Computed values

* BaN2 (space group No. 152): rev-vdW-DF2 magnetization M 0.00 Bohr magnetons per atom
* Pb2La2O7 (space group Fd-3m): DFT-r2SCAN formation enthalpy -2.33 eV atom⁻¹
* NaAsS2 (space group P21/c): r2SCAN+rVV10 mass density 2.94 g/cm3, decomposition energy (negative if stable) 6 meV atom⁻¹, cohesive energy 3.30 eV atom⁻¹; vs experiment: density = 2.86 g/cm³ (monoclinic, directly measured density)
* Ga2O3 (space group No. 9): DFT-r2SCAN (remark: without LO-TO splitting) maximum zone-center phonon frequency (no LO-TO splitting) 774 cm-1; vs experiment: Ga2O3 (beta (monoclinic), C2/m): highest zone-centre phonon = 766.2 cm⁻¹ (single crystal, Raman spectroscopy)
* PbPd(CO3)2 (space group No. 2): the Bethe-Salpeter equation (on r2SCAN's bands) lowest singlet exciton binding energy from the Bethe–Salpeter equation 2.067 eV, E(first bright exciton) − E(S1) 1248 meV, total oscillator strength density of the lowest-lying bright exciton 0.55 per nm³, singlet–triplet exchange splitting of the lowest exciton 725.4 meV
* Ca3PdGa5 (space group No. 189): DFT-r2SCAN width of the photon-energy range with indefinite permittivity 0.00 eV, metric chroma (C*) 7, lightness index L* 80, a* value 4, b* color value (+ yellow, − blue) 5, smallest principal plasma frequency ħω_p 3.96 eV
* NaCa2AgSb2 (space group No. 11): DFT-HSE06 computed E_gap 1.01 eV
* Ti3Te4 (space group No. 176): DFT-PBEsol mass density 6.12 g/cm3, density of states at the Fermi energy 0.43 per eV per atom
* LiAg2 (space group No. 191): DFT-r2SCAN mass density 7.04 g/cm3, decomposition energy (negative if stable) 82 meV atom⁻¹, cohesive energy 2.49 eV atom⁻¹, density of states at the Fermi energy 0.28 per eV per atom
* NaZnAs (space group P4/nmm): DFT (LDA) TDDFT reflectance at 58.4 nm 1.6 %, TDDFT reflectance at 30.4 nm 0.15 %, TDDFT absorption depth at 58.4 nm 39.0 nm, TDDFT absorption depth at 30.4 nm 32.7 nm
* Hf3W2ReGe3 (space group No. 38): linear response in r2SCAN λep 1.04
* Mn3BN (space group No. 63): a learned potential, quasi-harmonic to first order, on a structure that the potential relaxed and DFT didn't orientationally averaged coefficient of linear thermal expansion α at 300 K from a machine-learned interatomic potential 8.1 ppm/K, mean linear thermal expansion coefficient from 300 to 1000 K predicted by a machine-learning potential 9.8 ppm/K, Grüneisen γ (300 K, ML potential) 1.31, constant-volume temperature derivative of pressure at 300 K from a machine-learned force field 4.54 MPa/K, linear thermal expansion coefficient along the a axis at 300 K from a machine-learning potential 6.7 ppm/K, MLIP-predicted axial thermal expansion coefficient αb at 300 K 9.2 ppm/K
* SrIrB (space group No. 64): DFT-r2SCAN degree of current spin polarization (negative when minority-spin dominated) 0.0 %, smallest principal plasma frequency 1.28 eV, largest principal value of the plasma frequency tensor 2.90 eV, ρλ 37.4 10⁻¹⁶ Ω m², resistivity–mean free path product along the most favorable axis 28.3 10⁻¹⁶ Ω m², ρ0λ along the worst transport axis 100.0 10⁻¹⁶ Ω m²
* Li3Bi2ScS6 (space group P-3m1): DFT-r2SCAN formation enthalpy -1.22 eV atom⁻¹
* Nd14Ti15O39S12 (space group No. 35): DFT-r2SCAN clamped-ion dielectric permittivity ε(∞) 5.93, lowest optical phonon frequency 30 cm-1, highest optical phonon frequency for q → 0 including the nonanalytic term 1035 cm-1, maximum refractive index n over all polarization directions 2.45, maximum principal value of the titanium Born effective charge tensor 7.80 e
* Li4Cd5As5 (space group No. 160): DFT-r2SCAN root-mean-square Fermi speed ⟨v_F²⟩^(1/2) 4.13 10⁵ m/s, plasma frequency anisotropy ωp,mid/ωp,min 1.2
* Ag2HgI4 (space group No. 4): DFT-r2SCAN formation enthalpy -0.31 eV atom⁻¹
* Rb2Cd(CO3)2 (space group R-3m): DFT-HSE06 computed E_gap 4.67 eV
* NbCu4Cd (space group No. 216): DFT-r2SCAN mass density 9.24 g/cm3, cohesive energy 3.74 eV atom⁻¹, density of states at the Fermi energy 0.743 per eV per atom
* Au3InSb2 (space group No. 189): r2SCAN+rVV10 mass density 11.50 g/cm3, decomposition energy (negative if stable) 34 meV atom⁻¹, cohesive energy 3.37 eV atom⁻¹, density of states at the Fermi energy 0.32 per eV per atom
* skutterudite Sn3Ir2Te3 (space group R-3): r2SCAN+rVV10 (remark: without LO-TO splitting) maximum zone-center phonon frequency (no LO-TO splitting) 230 cm-1
* TlSrPS4 (space group No. 62): DFT-r2SCAN ion-clamped dielectric constant (r²SCAN) 5.08
* NbSBr (space group R3m): r2SCAN+D4, averaged at 300 K average hole effective mass 0.91 m_0
* Na5SnSb4 (space group Cmmm): r2SCAN+rVV10 volume per atom 25.3 A^3/atom